Simulation summary

Q: What does r2SCAN+D3 give for C2H4O2Se2 (space group P21)?
A: The volume is 14.9 Å³ per atom.

Q: What does r²SCAN give for Cs2CdPdF6 (space group I4/mmm)?
A: The volume is 18.6 Å³ per atom.

Q: What does r2SCAN+U give for Mn11O16 (space group P2)?
A: The volume is 11.3 Å³ per atom.

Task: estimate the r2SCAN+U+rVV10 result for KMn4O8 (space group C2/m).
Answer: volume 14.2 Å³ per atom

Task: estimate the r2SCAN+U result for NaCrF6 (space group R-3).
Answer: volume 13.6 Å³ per atom

Q: What does r2SCAN+U give for Fe2BO4 (space group Fd-3m)?
A: The volume is 8.6 Å³ per atom.
Measurements on Fe2BO4 (P21/c) find a volume of 9.83 Å³/atom (diffraction).

Task: estimate the r²SCAN result for LaIrSn (space group P-62m).
Answer: volume 23.1 Å³ per atom

Q: What does r²SCAN give for K3Au2O4 (space group Cmcm)?
A: The volume is 19.0 Å³ per atom.